First-principles data

Task: estimate the PBEsol result for A15 AuTi3 (-2% biaxial strain in the (001) plane).
Answer: volume per atom 15.5 Å^3/atom
Measurements on unstrained AuTi3 (Pm-3n) find a volume of 16.54 Å³/atom (diffraction).